Computed values

Within r2SCAN meta-GGA, substitutional Hg on the B site (site 3 of 3) in BeB2C2 (Pmmn, No. 59) (1-in-16 replacement) is found to have a lattice constant a of 5.462 Å, a lattice constant b of 6.312 Å, a lattice constant c of 4.720 Å, a mean distance from the doped site to its 3 nearest neighbours of 2.219 Å and a change in volume per atom of 4.607 %. A neutral Ni-on-Ag antisite defect in NiAgAl2 (P4/mmm, No. 123) (32-atom supercell) was studied in DFT-LDA, where its density of states within about 0.4 eV of the Fermi level equals 0.303 states/eV per atom. Hf3Cu4Si4 (C2/m, No. 12) was studied in r²SCAN-L, where its density of states within about 0.4 eV of the Fermi level equals 0.387 states/eV per atom. Within HSE06 hybrid DFT, BaIr8P4 (I4/m) (remark: doubtful: it includes the strain energy of another functional's geometry) is found to have a formation energy of -0.66 eV per atom. the (100) Pt3Ni surface (I4/mmm, No. 139) (slab thickness = 3.8 Å) was studied in HSE06 hybrid DFT (remark: doubtful: the cells may be in different spin or electronic states, so their differences needn't come from the stated change), where its density of states within about 0.2 eV of the Fermi level equals 0.415 states/eV per atom, its spin polarisation near the Fermi level equals -14.31 % and its largest spin moment on one atom equals 1.581 μB. Within HSE06 hybrid DFT, the (001) surface of BiAlO3 (Pcca) (4.9 Å film) is found to have a mean distance to the nearest neighbour of 1.995 Å, a distance between the film's outermost nuclei of 3.042 Å and a shortest distance between two atoms of 1.887 Å. Within HSE06 hybrid DFT, the (110) IrIn2 surface (Fm-3m, No. 225) (slab thickness = 4.5 Å) is found to have a density of states within about 0.2 eV of the Fermi level of 0.489 states/eV per atom. the (10-10) ScRhAs surface (P-62m, No. 189) (slab thickness = 11.4 Å) was studied in r2SCAN meta-GGA, where its calculated band gap equals 0.00 eV. A neutral Se vacancy defect (next to 1 Cd, 2 Pb and 3 Sn) in PbCdSn2Se4 (P-1, No. 2) (32 atoms per supercell, pure elements as reference) was studied in DFT (PBEsol), where its formation energy equals 1.89 eV. Within LDA+U, the (11-20) RbAmO2F2 surface (R-3m, No. 166) (slab thickness = 4.2 Å) is found to have an ionization potential of 5.57 eV. Within r2SCAN meta-GGA, PdAs2O6 (P-31m, No. 162) is found to have a lattice constant a of 4.854 Å, a lattice constant c of 4.652 Å, a density of 6.161 g/cm³, a mean distance to the nearest neighbour of 1.883 Å and a shortest distance between two atoms of 1.841 Å. In experiments on it, a = 4.817 Å (5 K, neutron powder diffraction). Within r2SCAN meta-GGA, substitutional Ni on the Fe site in MnFe2Co9 (P4/mmm, No. 123) (12.5% Ni doping) is found to have a lattice constant a of 2.510 Å, a lattice constant c of 21.35 Å, a mean distance from the doped site to its 12 nearest neighbours of 2.510 Å and a change in volume per atom of -0.414 %. Within HSE06 hybrid DFT, substitutional Bi on the Ag site (site 1 of 2) in Ag3PS4 (Pmn21, No. 31) (1-in-12 replacement) is found to have a calculated widest gap near the Fermi level of 1.998 eV and a calculated gap between filled and empty levels of 1.998 eV. In experiments on undoped Ag3PS4 (Pmn21), the band gap is 2.43 eV (powder, diffuse reflectance). Within HSE06 hybrid DFT, a neutral Mg vacancy defect in KNaMg2P2 (P4mm, No. 99) (24 atoms per supercell, pure elements as reference) (remark: doubtful: it includes the strain energy of another functional's geometry) is found to have a formation energy of 3.91 eV. Within MACE-MPA-0 (machine-learned potential), Ta3VPt8Ni4 (I222, No. 23) is found to have a transverse speed of sound in a polycrystal of 2.460 km/s and an elastic Debye temperature of 335.3 K. Within r²SCAN+rVV10, the (10-10) LaScCu4 surface (P6/mmm, No. 191) (slab thickness = 11.0 Å) is found to have a surface energy of 1.68 J/m².